Computed values

[PBEsol] hcp Mg (remark: without LO-TO splitting): highest-frequency Γ mode without LO–TO splitting = 251 cm⁻¹ [lab value: highest zone-centre phonon = 7.23 THz (hcp, 290 K, Γ3+ mode, from force-constant fit to measured phonon data)]
[PET-OMat-S (machine-learned potential)] C2NbSi (#115) (remark: without LO-TO splitting): highest-frequency Γ mode without LO–TO splitting = 701 cm⁻¹
[MACE-MPA-0 (machine-learned potential)] MgHgSeTe (P3m1) (remark: without LO-TO splitting): highest-frequency Γ mode without LO–TO splitting = 263 cm⁻¹
[PET-MAD-S 1.6 (machine-learned potential)] Sc3Ga2Al3N8 (P3m1) (remark: without LO-TO splitting): highest-frequency Γ mode without LO–TO splitting = 789 cm⁻¹
[PET-OMAD-S (machine-learned potential)] N8Nb7Ti (#65) (remark: without LO-TO splitting): highest-frequency Γ mode without LO–TO splitting = 639 cm⁻¹
[EAM (force field)] AuFePd6 (#123) (remark: without LO-TO splitting): highest-frequency Γ mode without LO–TO splitting = 214 cm⁻¹
[PBE] Cs2PbSnI6 (P4/mmm) (remark: without LO-TO splitting): highest-frequency Γ mode without LO–TO splitting = 109 cm⁻¹
[LDA] BN (#42) (remark: without LO-TO splitting): highest-frequency Γ mode without LO–TO splitting = 1395 cm⁻¹ [lab value: BN (hexagonal, AA' stacking, P63/mmc): highest zone-centre phonon = 1366 cm⁻¹ (Raman spectroscopy)]
[GFN1-xTB (tight binding)] Co3RuSi8 (#65) (remark: without LO-TO splitting): highest-frequency Γ mode without LO–TO splitting = 407 cm⁻¹
[LDA] BiBrInP, 2D slab (remark: without LO-TO splitting): highest-frequency Γ mode without LO–TO splitting = 257 cm⁻¹
[PBEsol] Hg2Se3Zn (#119) (remark: without LO-TO splitting): highest-frequency Γ mode without LO–TO splitting = 199 cm⁻¹
[PBE] CaHfO3 (#221), on the lattice of SrHfO3 (remark: without LO-TO splitting): highest-frequency Γ mode without LO–TO splitting = 573 cm⁻¹
[rVV10] WMo3Te8 (Pmm2) (remark: without LO-TO splitting): highest-frequency Γ mode without LO–TO splitting = 272 cm⁻¹
[PBEsol] macedonite (O3PbTi), +0.8% uniaxial strain along [110] (remark: without LO-TO splitting): highest-frequency Γ mode without LO–TO splitting = 640 cm⁻¹ [lab value: unstrained O3PbTi (tetragonal, P4mm): highest zone-centre phonon = 794 cm⁻¹ (single crystal, A1(LO3) mode, Raman)]
[PET-OMAD-S+D3(BJ) (machine-learned potential)] InGa5Al2Te8 (P3m1) (remark: without LO-TO splitting): highest-frequency Γ mode without LO–TO splitting = 388 cm⁻¹
[PBE] In2AlSb2As (P3m1) (remark: without LO-TO splitting): highest-frequency Γ mode without LO–TO splitting = 333 cm⁻¹
[PBEsol] ZrSiO4 (Cmmm) (remark: without LO-TO splitting): highest-frequency Γ mode without LO–TO splitting = 834 cm⁻¹ [lab value: ZrSiO4 (zircon, tetragonal, I41/amd): highest zone-centre phonon = 1008 cm⁻¹ (Raman spectroscopy)]
[PBE] ordered Sc0.5In0.5N (#12) (remark: without LO-TO splitting): highest-frequency Γ mode without LO–TO splitting = 565 cm⁻¹
[PET-OMAD-S (machine-learned potential)] HfSi8V3 (#38) (remark: without LO-TO splitting): highest-frequency Γ mode without LO–TO splitting = 492 cm⁻¹
[PBE] zinc-blende BP (#216), +0.75% biaxial strain in the (001) plane (remark: without LO-TO splitting): highest-frequency Γ mode without LO–TO splitting = 791 cm⁻¹ [lab value: unstrained BP (zinc blende, F-43m): highest zone-centre phonon = 794 cm⁻¹ (300 K, Raman scattering)]
[revPBE+D3(BJ)] AlAsBiIn (#6) (remark: without LO-TO splitting): highest-frequency Γ mode without LO–TO splitting = 332 cm⁻¹
[PBE] dreyerite (BiO4V), +1.2% uniaxial strain along [110] (remark: without LO-TO splitting): highest-frequency Γ mode without LO–TO splitting = 841 cm⁻¹ [lab value: unstrained BiO4V (I41/amd): highest zone-centre phonon = 858 cm⁻¹ (Raman)]
[PET-OMat-S (machine-learned potential)] W2CrOsO12 (Imm2) (remark: without LO-TO splitting): highest-frequency Γ mode without LO–TO splitting = 967 cm⁻¹
[vdW-DF-cx] ordered Hf0.5Zr0.5Se2 (#12), +6.75% shear strain between [010] and [001] (remark: without LO-TO splitting): highest-frequency Γ mode without LO–TO splitting = 240 cm⁻¹
[PBE] NiO (P42/mmc), +2% uniaxial strain along [100], other dimensions held (remark: without LO-TO splitting): highest-frequency Γ mode without LO–TO splitting = 632 cm⁻¹ [lab value: unstrained NiO (R-3m): highest zone-centre phonon = 398.6 cm⁻¹ (295 K, infrared reflectivity)]
[PBEsol] BiF6Na (#225), on the lattice of NaSbF6 (remark: doubtful; without LO-TO splitting): highest-frequency Γ mode without LO–TO splitting = 587 cm⁻¹
[PBE] Ga2O2Se (#139) (remark: without LO-TO splitting): highest-frequency Γ mode without LO–TO splitting = 614 cm⁻¹
[PET-OMat-S (machine-learned potential)] Br2P2Y2Zn (#160) (remark: without LO-TO splitting): highest-frequency Γ mode without LO–TO splitting = 371 cm⁻¹
[PBEsol] Ge3As4 (I-43d), +0.8% biaxial strain in the (001) plane (remark: without LO-TO splitting): highest-frequency Γ mode without LO–TO splitting = 263 cm⁻¹
[r2SCAN] CaS (#225), on the lattice of CaSe (remark: without LO-TO splitting): highest-frequency Γ mode without LO–TO splitting = 167 cm⁻¹ [lab value: unstrained CaS (Fm-3m): highest zone-centre phonon = 229 cm⁻¹ (single crystal, infrared reflection)]
[r2SCAN] AlLa2O6Sc (#123), at 2.5 GPa (remark: without LO-TO splitting): highest-frequency Γ mode without LO–TO splitting = 773 cm⁻¹
[PBEsol] δ1-MoN, +3% biaxial strain in the (0001) plane (remark: without LO-TO splitting): highest-frequency Γ mode without LO–TO splitting = 470 cm⁻¹